Simulation summary

Formula	Space group	Case	Method	Remark	Result	experimental value
Ba₃La₂S₆	I4/mmm, no. 139	-	DFT-PBEsol	-	average volume per atom 32.4 Å³/atom	-
PbZnTe2	-	sheet, -0.5% biaxial strain in its plane	AM05	without LO-TO splitting	highest optical phonon frequency at Γ 208 cm-1	-
RuNiCo2	P4/mmm	-	DFT-PBEsol	-	average volume per atom 11.1 Å³/atom	-
TiV2NbO8	Pm	-	PBE+U	-	density of states N(E) averaged over approximately E_F ± 0.4 eV 0.224 states/eV per atom; spin polarisation near the Fermi level 70.21 %; maximum atom-resolved spin moment 1.472 μB	-
pyrite-type cobalt ditelluride	-	-	rev-vdW-DF2	-	average volume per atom 20.7 Å³/atom	CoTe2 (Pnnm): volume 21.60 Å³/atom (diffraction)
TiZrO4	R-3m	-	DFT-PBEsol	-	lattice parameter a 3.515 Å; unit-cell parameter c 16.80 Å; ρ 5.628 g/cm^3; mean nearest-neighbor separation 2.088 Å; shortest Ti nearest-neighbor distance 2.040 Å	TiZrO4 (orthorhombic, Pbcn): density 5.15 g/cm³ (theoretical density from unit cell)
NaSb	P6₃/mmc, no. 194	-	DFT-r2SCAN	-	density of states N(E) averaged over approximately E_F ± 0.2 eV 0.694 states/eV per atom; total energy with respect to the P21/c structure 725.5 meV atom⁻¹	-
Co₄RuSi₁₀	Immm, no. 71	+1.5% biaxial strain in the (001) plane	DFT (LDA)	-	calculated E_gap 0.00 eV	-
GaIn₂Sb₃	Imm2, no. 44	+3.6% uniaxial strain along [100]	DFT-r2SCAN	doubtful: the gap is so narrow that the bands may be crossed or inverted	calculated E_gap 0.11 eV	-
Mo₃S₈Sn	Pmm2, no. 25	-	GFN1-xTB (tight binding)	doubtful: it relaxed to a cell whose proportions differ from the given one's by over 8%	density of states N(E) averaged over approximately E_F ± 0.4 eV 0.182 states/eV per atom; Hill-averaged shear modulus G_H 20.82 GPa; Young's modulus E in the Hill approximation 55.10 GPa	-
BaCaHf₂O₆	P4/mmm, no. 123	-	DFT-r2SCAN	doubtful	reciprocal of the direction-averaged inverse hole effective mass 1.235 m_0	-
B20 manganese silicide	-	+0.8% uniaxial strain along [111]	DFT (LDA)	-	calculated E_gap 0.00 eV	unstrained MnSi (P213): band gap 0 eV (a metal, no gap)